Q: What does PBE+D3(BJ) give for the (001) surface plane of rock-salt CsCl (Fm-3m) (6.9 Å film)?
A: The ionization potential is 5.62 eV.
In the lab, CsCl (Pm-3m) shows an ionisation energy of 7.71 eV (photoelectric threshold).

Task: estimate the rev-vdW-DF2 result for FeBr3 (R-3).
Answer: average volume per atom 27.0 A^3/atom

Task: estimate the DFT-r2SCAN result for a 2D sheet of PbBrCl (remark: doubtful: it includes the strain energy of another functional's geometry).
Answer: alloy formation energy referenced to the corresponding PbBr2 and PbCl2 sheets 0.494 meV/atom

Task: estimate the DFT (LDA) result for a sheet of Bi2SSeTe (R3m) (2 layers).
Answer: calculated E_gap 0.47 eV

Q: What does DFT-PBEsol give for Se-site As (As_Se) in Pb2SeTe (R-3m) (1 in 7)?
A: The calculated max. energy gap near EF is 0.291 eV and the calculated HOMO-LUMO gap is 0.000 eV.
As measured, undoped PbSe0.5Te0.5 (alloy, Fm-3m) has a band gap of 0.3 eV (300 K, optical gap).

Task: estimate the DFT-r2SCAN result for the (110) surface plane of TiSnS4 (Imma) (10.2 Å film) (remark: doubtful: it includes the strain energy of another functional's geometry).
Answer: E_surf 0.34 J m⁻²

Task: estimate the PET-OMat-S (machine-learned potential) result for the (110) surface of YPtCd (I4mm) (7.8 Å film).
Answer: E_surf 0.80 J m⁻²

Q: What does DFT-PBE give for the (10-10) surface plane of yuanjiangite (AuSn) (7.6 Å film)?
A: The DOS near EF (about ±0.2 eV) is 0.562 states/eV per atom.

Q: What does DFT-PBE give for the (111) surface of L12 Fe3Pt (Pm-3m) (8.5 Å film)?
A: The WF is 4.57 eV.

Q: What does PET-OMat-S+D3(BJ) (machine-learned potential) give for a 2D sheet of CdI2-type SnSe2 (3 layers)?
A: The cleaving energy is 0.40 J m⁻².

Task: estimate the DFT-PBE result for the (100) surface plane of RuNiSi4 (C2/m) (18.8 Å film).
Answer: WF 4.99 eV

Q: What does DFT-r2SCAN give for the (010) surface plane of SnSiO4 (Cmmm) (6.4 Å film)?
A: The ionization potential is 7.84 eV.